Calculated properties

According to GFN1-xTB (tight binding), h-boron nitride in P63/mmc (+0.8% uniaxial strain along [1-100]) (remark: without LO-TO splitting) has a top optical phonon of 1244 cm⁻¹. When unstrained BN (hexagonal layered (h-BN), P63/mmc) is measured, the highest zone-centre phonon is 1365 cm⁻¹ (powder, Raman spectroscopy).
At the DFT (r2SCAN) level, In3GaNAs3 in Pmm2 (remark: without LO-TO splitting) shows a top optical phonon of 404 cm⁻¹.
According to DFT (PBEsol), wurtzite mercury telluride in P63mc (remark: without LO-TO splitting) has a top optical phonon of 136 cm⁻¹. Experimentally, HgTe (zinc blende, F-43m) has a highest zone-centre phonon of 116 cm⁻¹ (film, 1.5 K, resonant Raman scattering).
According to MACE-MPA-0 (machine-learned potential), B4NPAs2 in R3m (remark: without LO-TO splitting) has a top optical phonon of 824 cm⁻¹.
According to MACE-MPA-0 (machine-learned potential), HfZr2SiO8 in Amm2 (remark: without LO-TO splitting) has a top optical phonon of 824 cm⁻¹.
At the DFT (PBEsol) level, ZrO2 in P42/nmc (-1% biaxial strain in the (110) plane) (remark: without LO-TO splitting) shows a top optical phonon of 658 cm⁻¹. In experiments on unstrained ZrO2 (tetragonal, P42/nmc), the highest zone-centre phonon is 648 cm⁻¹ (powder, Raman spectroscopy).
According to DFT (PBEsol), ordered YSc0.5In0.5N2 in R3m (-4.5% biaxial strain in the (0001) plane) (remark: without LO-TO splitting) has a top optical phonon of 638 cm⁻¹.
According to MACE-MPA-0 (machine-learned potential), In2GeSiO7 in Cm (remark: without LO-TO splitting) has a top optical phonon of 1009 cm⁻¹.
According to SevenNet-l3i5 (machine-learned potential), CuAl2Se4 in Fd-3m (remark: without LO-TO splitting) has a top optical phonon of 289 cm⁻¹.
At the DFT (PBE) level, BC8 silicon (remark: without LO-TO splitting) shows a top optical phonon of 438 cm⁻¹. In the lab, Si (Fd-3m) shows a highest zone-centre phonon of 523 cm⁻¹ (298 K, Raman scattering).
At the r2SCAN+rVV10 level, ordered Rb0.5K0.5AlF4 in Cmmm (remark: without LO-TO splitting) shows a top optical phonon of 676 cm⁻¹.
According to MACE-MPA-0 (machine-learned potential), Be3HgS2Te2 in R3m (remark: without LO-TO splitting) has a top optical phonon of 514 cm⁻¹.
At the DFT (PBE) level, SnSi2Ge3 in I-4m2 (remark: without LO-TO splitting) shows a top optical phonon of 377 cm⁻¹.
At the DFT (PBE) level, TiWAl6 in P4/mmm (-0.8% biaxial strain in the (001) plane) (remark: without LO-TO splitting) shows a top optical phonon of 375 cm⁻¹.
According to PET-MAD-S 1.6 (machine-learned potential), ordered Hf0.25Zr0.5Ti0.25N in Imm2 (remark: without LO-TO splitting) has a top optical phonon of 659 cm⁻¹.
According to DFT (PBEsol), SiGeO4 in Cmmm (remark: without LO-TO splitting) has a top optical phonon of 856 cm⁻¹.
At the DFT (PBEsol) level, CsLuC2O6 in C2/c (remark: without LO-TO splitting) shows a top optical phonon of 1518 cm⁻¹.
According to PET-OMAD-S (machine-learned potential), potassium trisulfide in Pnma (remark: without LO-TO splitting) has a top optical phonon of 430 cm⁻¹.
According to MACE-MPA-0 (machine-learned potential), ordered PbHf0.5Ti0.5O3 in I4mm (remark: without LO-TO splitting) has a top optical phonon of 769 cm⁻¹.
According to rigid-ion Morse (force field), ordered Mg0.8Zn0.2O in R-3m (remark: without LO-TO splitting) has a top optical phonon of 719 cm⁻¹.
According to non-SCC DFTB (tight binding), silicon carbide in P63/mmc (+1% uniaxial strain along [11-20]) (remark: without LO-TO splitting) has a top optical phonon of 1109 cm⁻¹. Experiment gives unstrained SiC (3C (zinc blende), F-43m) a highest zone-centre phonon of 797.5 cm⁻¹ (292 K, FTIR reflectance).
At the MACE-MPA-0 (machine-learned potential) level, InAlO3 in R3c (remark: without LO-TO splitting) shows a top optical phonon of 650 cm⁻¹.
According to DFT (PBE), LaAgO2 in P63/mmc (at 10 GPa) (remark: without LO-TO splitting) has a top optical phonon of 668 cm⁻¹.
At the PET-MAD-S 1.6+D3(BJ) (machine-learned potential) level, ordered In0.5Al0.5BP2 in Amm2 (+2% uniaxial strain along [001], other dimensions held) (remark: without LO-TO splitting) shows a top optical phonon of 670 cm⁻¹.
At the PBE+D3(BJ) level, Sb2Se2Te in R-3m (+1% biaxial strain in the (0001) plane) (remark: without LO-TO splitting) shows a top optical phonon of 188 cm⁻¹.
At the MACE-MPA-0 (machine-learned potential) level, InLiSe in C2/m (remark: without LO-TO splitting) shows a top optical phonon of 498 cm⁻¹.
At the PET-MAD-S 1.6+D3(BJ) (machine-learned potential) level, CuPt-ordered InP0.5As0.5 (+0.5% uniaxial strain along [0001]) (remark: without LO-TO splitting) shows a top optical phonon of 302 cm⁻¹.
At the PET-OMAD-S (machine-learned potential) level, wurtzite indium arsenide (+2% uniaxial strain along [1-100], other dimensions held) (remark: without LO-TO splitting) shows a top optical phonon of 203 cm⁻¹. Experiment gives InAs (P63mc) a highest zone-centre phonon of 217.2 cm⁻¹ (nanostructure, 78 K, Raman scattering).
According to PET-OMAD-S+D3(BJ) (machine-learned potential), Mg3Se2Te in P63mc (remark: without LO-TO splitting) has a top optical phonon of 325 cm⁻¹.
According to DFT-LDA, B2 cobalt aluminide (at 20 GPa) (remark: without LO-TO splitting) has a top optical phonon of 398 cm⁻¹.
According to PET-OMAD-S (machine-learned potential), SiGe in Pmma (-1% biaxial strain in the (010) plane) (remark: without LO-TO splitting) has a top optical phonon of 489 cm⁻¹. As measured, Si0.5Ge0.5 (diamond-type random alloy, Fd-3m) has a highest zone-centre phonon of 490 cm⁻¹ (film, 300 K, Raman scattering).
At the MACE-MPA-0 (machine-learned potential) level, an ultrathin sheet of germanium selenide (remark: doubtful: it relaxed to a cell whose proportions differ from the given one's by over 8%; without LO-TO splitting) shows a top optical phonon of 222 cm⁻¹.